Computed values

Compound	Symmetry	Functional	Result	measured
cubic GeO2	Pa-3	HSE06 hybrid DFT	calculated band gap 3.06 eV	GeO2 (rutile, P42/mnm): band gap = 4.68 eV (10 K, optical absorption)
orthorhombic MgAl2SiN4	Pmn2_1	HSE06 hybrid DFT	calculated least direct gap 5.80 eV	-
orthorhombic Sr2PdPt2	Immm	the Boltzmann equation for a metal (on r2SCAN's electron-phonon coupling, with PBEsol's spin-orbit correction)	mean free path of electrons at 300 K in r2SCAN, with any correction for spin-orbit coupling 15.4 nm; phonon-limited resistivity at 300 K in r2SCAN, with any correction for spin-orbit coupling 25.18 μΩ cm; resistivity at 300 K of a square wire 8 nm wide in r2SCAN, with any correction for spin-orbit coupling 38.6 μΩ cm; Drude lifetime of the electrons at 300 K in r2SCAN, with any correction for spin-orbit coupling 21.1 fs; ratio of the highest to the lowest resistivity by direction 1.84; phonon-limited resistivity at 300 K along the best direction 20.84 μΩ cm	-
MgHgSi2As4	I-4	r2SCANh	calculated band gap 1.64 eV	-